DFT results

## PBr3 (R-3)
r2SCAN+D4 results
V/N: 33.9 Å^3/atom

## VO (P-6m2)
r2SCAN+U results
V/N: 10.1 Å^3/atom
measured: VO (Fm-3m): volume 8.74 Å³/atom (diffraction)

## YPt2Tl intermetallic (Pmma)
r2SCAN results
V/N: 21.6 Å^3/atom

## natrochalcite-type NaNi2H3S2O10
r2SCAN+U results
V/N: 9.8 Å^3/atom

## K3As7 (P21/m)
r2SCAN+rVV10 results
V/N: 31.2 Å^3/atom

## indium aluminum rhodium sulfide (In2AlRhS6) (R3)
r2SCANh results
V/N: 19.1 Å^3/atom

## cesium barium iodide (CsBa2I5) (P2_1/c)
r2SCAN+rVV10 results
V/N: 45.1 Å^3/atom

## Pa2Ru2Sn (P4/mbm)
r2SCAN results
V/N: 20.6 Å^3/atom

## lutetium hafnium cobalt boride (LuHfCo6B4) (P6/mmm)
r2SCAN results
V/N: 10.2 Å^3/atom

## gadolinium titanium molybdenum nitride (GdTiMoN4) (Cmc2_1)
r2SCAN results
V/N: 11.3 Å^3/atom

## KPt3PbS2 (R-3m)
PBEsol results
V/N: 21.6 Å^3/atom

## CuInSnS4 thiospinel (Imma)
r2SCAN results
V/N: 20.8 Å^3/atom

## Zr4NiGa intermetallic (I422)
r2SCAN results
V/N: 19.3 Å^3/atom

## scandium arsenide (Sc3As2) (R-3)
r2SCAN results
V/N: 20.2 Å^3/atom
measured: Sc3As2 (Pnma): volume 20.49 Å³/atom (diffraction)

## Pr2ZnO4 (Cmce)
r2SCAN results
V/N: 13.7 Å^3/atom

## cesium cadmium bromide (Cs2CdBr4) (P2_1/m)
r2SCAN+rVV10 results
V/N: 39.0 Å^3/atom
measured: Cs2CdBr4 (Pnma): volume 40.60 Å³/atom (diffraction)

## CsHgCl3 (P4/mmm)
HSE06 results
V/N: 31.6 Å^3/atom
measured: CsHgCl3 (P21/c): volume 31.11 Å³/atom (diffraction)

## Fe2NiAl intermetallic (P4_2/mmc)
PBE results
V/N: 11.8 Å^3/atom

## rubidium iron chloride (RbFe2Cl6) (P312)
r2SCAN+U results
V/N: 28.7 Å^3/atom

## RuRh8 (I4/mmm)
r2SCAN results
V/N: 13.7 Å^3/atom

## cesium manganese chromium selenide (CsMnCrSe2) (I-4m2)
r2SCAN results
V/N: 26.5 Å^3/atom

## potassium strontium antimonide (KSrSb) (Pnma)
PBE results
V/N: 40.7 Å^3/atom

## gadolinium cobalt silicide (Gd6CoSi3) (Immm)
r2SCAN results
V/N: 24.2 Å^3/atom

## Hg3Te2At2 (I2_13)
r2SCAN+rVV10 results
V/N: 37.0 Å^3/atom